Simulation summary

Task: estimate the SevenNet-l3i5 (machine-learned potential) result for TaSbS5 in I4mm.
Answer: lowest optical phonon at the zone centre (negative if imaginary) -125.2 cm⁻¹

Task: estimate the MACE-MPA-0 (machine-learned potential) result for CdMg2O5Zn2 in R3m, #160.
Answer: volume 13 Å³/atom

Task: estimate the LAK result for HfSe4Sn in P-3m1, #164 (under an applied pressure of 1.5 GPa).
Answer: computed smallest direct gap 1.479 eV

Q: What does optB86b-vdW give for Cr2N3Zr in P-3m1, #164 (constrained to the ZrTi2N3 lattice)?
A: The net moment is 0.8 μB/atom.

Q: What does PBE give for Br3CsSr in Pnma, #62 (+3% biaxial (001) strain at constant perpendicular cell length) (remark: doubtful)?
A: The hole mass (harmonic mean over directions) is 3.972 m_e.

When Fe3Sn (P63/mmc) is measured, the saturation moment per atom is 1.7 μB (single crystal, 2 K, SQUID magnetometry).
Task: estimate the PW91 result for Fe3Sn in P6_3/mmc, #194 (ferromagnetic (0001) planes stacked antiferromagnetically).
Answer: net moment 0.0 μB/atom

Task: estimate the PBE+D3(BJ) result for Re2WTiTe8 in Pm.
Answer: shortest distance from W to its first shell of neighbours 2.689 Å and longest distance from W to its first shell of neighbours 2.895 Å

Task: estimate the PBE+D3(BJ) result for demicheleite-(Br) (BiBrS) (uniaxial strain ε = +1.2% along [010]).
Answer: mean electron mass 0.39 m_e

Q: What does LAK give for a sheet of ZrTiS6 (+3% biaxial strain in its plane)?
A: The computed smallest direct gap is 1.221 eV.

Task: estimate the PET-OMat-S (machine-learned potential) result for AlCu2InO4 in P-6m2, #187.
Answer: volume 12 Å³/atom

Q: What does PBE give for a free-standing 2D crystal of Te2W (+1% in-plane uniaxial strain perpendicular to the shortest lattice vector)?
A: The work function is 4.3 eV.

Experiment gives ClRb (Fm-3m) a band gap of 8.2 eV (NaCl type).
Q: What does PBE0 give for rock-salt ClRb in Fm-3m, #225?
A: The computed band gap is 7.0 eV.

Q: What does CHGNet 0.3.0 (machine-learned potential) give for ScFeGe in P-62m?
A: The volume is 16 Å³/atom.

Q: What does PBEsol give for B4C4ScSr in P4/m, #83?
A: The density of states within about 0.2 eV of the Fermi level is 0.123 states/eV per atom.

Task: estimate the HSEsol result for H2CoO2 in P-3m1 (-1.5% biaxial strain in the (0001) plane).
Answer: net moment 0.6 μB/atom

Q: What does vdW-DF-C09 give for Nb2NiO6 in P-1, #2 (constrained to the NiV2O6 lattice)?
A: The largest spin moment on one atom is 1.412 μB.